DFT results

monoclinic Na5HF4 (C2/m), (010) biaxial strain, ε = +0.5% | DFT (PBEsol) | theoretical smallest direct gap: 5.139 eV
trigonal SiC (P3m1) | HSE06 hybrid DFT | theoretical smallest direct gap: 3.546 eV | shear modulus (Hill average): 180.8 GPa | Young's modulus (Hill average): 426.3 GPa | elastic constant C11: 514.0 GPa | elastic constant C12: 104.8 GPa | elastic constant C13: 49.05 GPa; vs experimental value: SiC (cubic, F-43m): smallest direct gap 6.0 eV (300 K); SiC (phase not stated): shear modulus 174 GPa; SiC (α, P63mc): Young's modulus 390 GPa (ceramic, sintered)
cubic Li4HF3 (Pm-3m), uniaxial [111] strain of -1.5% | rSCAN | theoretical smallest direct gap: 7.805 eV
triclinic C18H22Al2O4Se2 (P-1), under 1 GPa | DD-r2SCANH | theoretical smallest direct gap: 6.428 eV
orthorhombic Cu2CdSiS4 (Pmn2_1) | HSE12 | theoretical smallest direct gap: 2.773 eV | median energy of the optical transitions: 7.393 eV; vs experimental value: optical gap 2.52 eV (at an unstated temperature, by diffuse reflectance spectroscopy)
tetragonal KNaCdSnS4 (I-4) | TASK | theoretical smallest direct gap: 3.618 eV
trigonal In2Al4As5P (P3m1), constrained to the Ga2Al4As5P lattice | GW (G0W0 from HSE06) | theoretical smallest direct gap: 2.296 eV
zircon-type ScVO4 (I41/amd), +1% biaxial strain in the (001) plane | HSE06 hybrid DFT | theoretical smallest direct gap: 4.258 eV | energy relative to the unstrained cell: 1.757 meV/atom | mean in-plane stress, positive in tension: 2.616 GPa; vs experimental value: unstrained ScVO4 (I41/amd): optical gap 3.49 eV (77 K, lowest band of the luminescence excitation spectrum)
LuAlB2O6 (R-3) | DFT (PBEsol) | theoretical smallest direct gap: 5.770 eV
monoclinic ordered C2Se0.5S2.5 (Pc), under 2 GPa | r2SCAN+D3(BJ) | theoretical smallest direct gap: 1.047 eV
CS2 (Cmce), -2.4% biaxial strain in the (001) plane, other dimensions held | r2SCAN+D3(BJ) | theoretical smallest direct gap: 3.148 eV
AsNS2F6 (C2/m), at 8 GPa | N12-SX | theoretical smallest direct gap: 2.689 eV
cubic Cs2SiF6 (Fm-3m), +2% (111) biaxial strain, out-of-plane dimension fixed | sX-LDA | theoretical smallest direct gap: 9.095 eV
triclinic C8H20Cu2I2N4S4 (P-1), +1.5% (010) biaxial strain, out-of-plane dimension fixed | DSH+SOC | theoretical smallest direct gap: 4.974 eV
CBrN (Pmmn) | r2SCAN+D3(BJ) | theoretical smallest direct gap: 5.477 eV
cubic SrPtF6 (Fm-3m), (001) biaxial strain, ε = +1.5% | GLLB-SC | theoretical smallest direct gap: 4.544 eV
orthorhombic Ga2BPAs2 (Imm2) | DFT (PBEsol) | theoretical smallest direct gap: 0.488 eV
rhombohedral NaScAg2Cl6 (R3) | DD-r2SCANH | theoretical smallest direct gap: 5.824 eV
GeH3F (P21/c) | rMS-RPBEl | theoretical smallest direct gap: 6.249 eV
rhombohedral B2AsBi (R3m) | M08-HX (remark: doubtful) | theoretical smallest direct gap: 2.941 eV
monoclinic C7H4BrNS (P2_1), under 4.5 GPa | HSE06+D3 | theoretical smallest direct gap: 2.956 eV | hole mass (harmonic mean over directions): 1.817 m_e
C18H10I2N2 (P21/c) | HSE06+D3 | theoretical smallest direct gap: 2.958 eV | hole mass (harmonic mean over directions): 2.315 m_e
triclinic BaSc2Se4O12 (P-1) | HSE06 hybrid DFT | theoretical smallest direct gap: 5.732 eV
Mg3Hg2S5 (I-4m2), on the lattice of Mg3Hg2Se5 | HSE06 hybrid DFT | theoretical smallest direct gap: 1.604 eV | hole mass (harmonic mean over directions): 0.621 m_e
triclinic C7H5Cl2NO2 (P-1), constrained to the C7H5Br2NO2 lattice | HSE06+D3(BJ) | theoretical smallest direct gap: 3.901 eV
triclinic LiHSe (P-1), constrained to the InHSe lattice | HSEsol | theoretical smallest direct gap: 2.483 eV
cubic Li2PtH6 (Fm-3m) | DFT (PBEsol) | theoretical smallest direct gap: 4.285 eV
monoclinic ordered ZnS0.5Se0.5 (Cm), uniaxial [100] strain of -0.5% | HSE06@PBE | theoretical smallest direct gap: 2.740 eV
monoclinic SrBiO3 (P2_1/c) | HSE06 hybrid DFT | theoretical smallest direct gap: 2.228 eV
monoclinic C10H6Tl2F4N4 (C2/m), under 2 GPa | HSE06+D3(BJ) | theoretical smallest direct gap: 2.993 eV
monoclinic C5H7N3O3 (P2_1/c), under 4 GPa | r2SCAN+D3(BJ) | theoretical smallest direct gap: 2.217 eV
triclinic C18H10Cl2O2S2 (P-1), under 3 GPa | HSE06+D3 | theoretical smallest direct gap: 1.907 eV; vs experimental value: C18H10Cl2O2S2 (P-1) at ambient pressure: optical gap 2.08 eV (295 K, optical spectroscopy)